Within DFT-PBEsol, tetragonal barium titanate (at 8 GPa) is found to have a V/N of 12.2 Å^3/atom. As measured, BaTiO3 (P4mm) at ambient pressure has a volume of 12.85 Å³/atom (diffraction).
luzonite-type GaIn3As4 (P-43m) was studied in PET-OMAD-S (machine-learned potential), where its V/N equals 26.8 Å^3/atom.
Pd2SrAsGe (I4mm) was studied in DFT (r2SCAN), where its V/N equals 19.8 Å^3/atom.
Within DFT-PBEsol, Co3Pd (P4/mmm) is found to have a V/N of 11.6 Å^3/atom.
Within PET-MAD-S 1.6 (machine-learned potential), silicon carbide (Imm2) is found to have a V/N of 10.6 Å^3/atom. As measured, SiC (R3m) has a volume of 10.36 Å³/atom (diffraction).
Within DFT-PBEsol, TiIr6Si2 (P-6) (at 9 GPa) is found to have a V/N of 13.8 Å^3/atom.
Sn2SiGeS4Se4 (C2) was studied in DFT (r2SCAN), where its V/N equals 28.0 Å^3/atom.
Within MACE-MPA-0 (machine-learned potential), TaNbO5 (P2/m) (remark: doubtful: it relaxed to a cell whose proportions differ from the given one's by over 8%) is found to have a V/N of 17.5 Å^3/atom.
Within SevenNet-l3i5 (machine-learned potential), MnWO4 (Cmmm) is found to have a V/N of 12.1 Å^3/atom. When MnWO4 (P2/c) is measured, the volume is 11.58 Å³/atom (diffraction).
Within r2SCAN+D3(BJ), Mo3ReS8 (Pmm2) (-3% biaxial strain in the (010) plane) is found to have a V/N of 17.0 Å^3/atom.
Ti2CN (Pmmn) (+0.8% uniaxial strain along [100]) was studied in MACE-MPA-0 (machine-learned potential), where its V/N equals 9.9 Å^3/atom.
HfZrTi2O8 (C222) (+1.5% uniaxial strain along [010]) was studied in DFT-PBE, where its V/N equals 13.1 Å^3/atom.
Within DFT (LDA), MoZrSe4 (P-6m2) is found to have a V/N of 21.2 Å^3/atom.
SnSiO4 (P-6m2) was studied in DFT (r2SCAN), where its V/N equals 22.3 Å^3/atom.
Within PET-OMAD-S (machine-learned potential), ZrSi6C5Ge2 (R3m) is found to have a V/N of 13.7 Å^3/atom.
LaTiAl2O6 (I-42m) (at 1.5 GPa) was studied in DFT (r2SCAN), where its V/N equals 10.0 Å^3/atom.
Within DFT-PBE, ZnTiBi2 (P3m1) (+2.4% biaxial strain in the (0001) plane) is found to have a V/N of 30.8 Å^3/atom.
Within DFT-PBE, ScAlGa6O12 (P1) (-0.75% biaxial strain in the (001) plane) is found to have a V/N of 11.0 Å^3/atom.
rocksalt lanthanum phosphide was studied in AM05, where its V/N equals 26.8 Å^3/atom. Experimentally, it has a volume of 27.18 Å³/atom (diffraction).
Within DFT (LDA), cubic perovskite sodium tantalate (at 4 GPa) is found to have a V/N of 11.9 Å^3/atom. In the lab, NaTaO3 (Pm-3m) at ambient pressure shows a volume of 12.15 Å³/atom (diffraction).
Within DFT-PBE, PbZrO3 (I4/m) is found to have a V/N of 17.9 Å^3/atom. In the lab, PbZrO3 (Pbam) shows a volume of 14.27 Å³/atom (100 K, diffraction).
Sn2GeSeTe2 (P3m1) was studied in DFT (LDA), where its V/N equals 27.5 Å^3/atom.
Sr2BrI3 (P3m1) was studied in BLYP+D3, where its V/N equals 43.5 Å^3/atom.
Within PBE+U, Mn8LiO13 (R-3) is found to have a V/N of 11.4 Å^3/atom.